DFT results

Task: estimate the PBE result for ordered Cd0.5Hg0.5Te [No. 160].
Answer: modulus of rigidity (Hill average) 13.02 GPa, E_Hill 34.71 GPa, elastic constant C11 56.20 GPa, elastic constant C12 26.28 GPa, elastic constant C13 22.16 GPa and elastic constant C33 58.83 GPa

Task: estimate the r2SCAN result for Ge1 Mn1 Pt1 [No. 194].
Answer: net magnetic moment μ 1.36 μ_B/atom
In the lab, Ge1 Mn1 Pt1 (P-62c) shows a saturation moment per atom of 1.1 μB (powder, 1.8 K, SQUID magnetometry).

Task: estimate the PBEsol result for ReO3-type WO3 (lattice fixed to that of ReO3).
Answer: Voigt-Reuss-Hill Poisson ratio ν_VRH 0.294, longitudinal wave speed cL in a polycrystal 8.047 km/s, S-wave velocity of the polycrystalline material 4.347 km/s and θD^el 608.8 K
Experiment gives unstrained WO3 (phase not stated) a Debye temperature of 380 K (1 to 55 K, calorimetric, heat capacity).

Q: What does PBE give for Br6 K2 Se1 [No. 225] (uniaxial [110] strain of -0.5%)?
A: The cell volume per atom is 33.9 Å³/atom.
Measurements on unstrained Br6 K2 Se1 (Fm-3m) find a volume of 30.91 Å³/atom (diffraction).

Task: estimate the LDA result for As1 Cd1 Ge1 P1 [No. 160] (at 2 GPa).
Answer: cell volume per atom 23.0 Å³/atom

Task: estimate the PET-MAD-S 1.6 (machine-learned potential) result for Au3 Zn2 [No. 166] (remark: without LO-TO splitting).
Answer: highest phonon wavenumber at q = 0 (without LO–TO splitting) 200 1/cm

Task: estimate the rev-vdW-DF2 result for Ge1 N2 Zn1 [No. 187].
Answer: average DOS within approximately ±0.2 eV of the Fermi level 0.359 states/eV per atom and average vF 3.210 10⁵ m/s

Task: estimate the SevenNet-0 (machine-learned potential) result for MnVBi2 [P-3m1] (remark: without LO-TO splitting).
Answer: highest phonon wavenumber at q = 0 (without LO–TO splitting) 206 1/cm

Task: estimate the r2SCAN result for Ga2 Se4 Sr1 [No. 66].
Answer: cell volume per atom 27.2 Å³/atom

Q: What does PBE give for Nb2CSn MAX phase [P63/mmc]?
A: The heat of formation is -0.49 eV per atom.

Task: estimate the PET-MAD-S 1.6 (machine-learned potential) result for ordered In0.5Ga0.5Te [No. 23] ((001) biaxial strain, ε = -4.5%).
Answer: E_strained − E_unstrained 19.88 meV per atom and average in-plane normal stress (+ tensile, − compressive) -2.357 GPa

Q: What does PBEsol+U give for O5 Sb1 Ta1 [No. 47]?
A: The cell volume per atom is 14.1 Å³/atom.